Simulation summary

[RPBE] cubic perovskite potassium trifluoronickelate, -0.8% biaxial strain in the (001) plane (remark: doubtful): energy difference ΔE with respect to the unstrained lattice = 0.782 meV/atom, average in-plane normal stress (+ tensile, − compressive) = -1.122 GPa
[PBE] hexagonal Zn₃Cs₂N₂Te [P6/mmm]: electron band mass = 0.21 m_e
[PBEsol] Tl3AsS3 [R3m], +2% biaxial strain in the (11-20) plane, other dimensions held (remark: without LO-TO splitting): highest optical phonon frequency at Γ = 342 cm^-1; vs experimental value: unstrained Tl3AsS3 (R3m): highest zone-centre phonon = 357 cm⁻¹ (powder, 77 K, infrared absorption)
[rev-vdW-DF2] orthorhombic NbMoO₅ (niobium molybdenum oxide) [Amm2], at 8 GPa: N(E) within ~0.2 eV of E_F = 0.295 states/eV per atom, spin polarization P close to the Fermi level = 8.89 %, maximum local spin moment = 0.452 μ_B
[PBEsol] tetragonal ordered In₀.₅Al₀.₅P [P-4m2], +1.6% uniaxial strain along [001]: atomic volume = 22.9 Å^3/atom
[GFN1-xTB (tight binding)] trigonal NbSi₄C₅ [P3m1]: N(E) within ~0.2 eV of E_F = 0.435 states/eV per atom
[SevenNet-l3i5 (machine-learned potential)] Au2AgGa [P-6m2] (remark: doubtful: it relaxed to a cell whose proportions differ from the given one's by over 8%): atomic volume = 18.0 Å^3/atom
[PBE] Ta2VMn [P2/m], -1% biaxial strain in the (001) plane: atomic volume = 15.1 Å^3/atom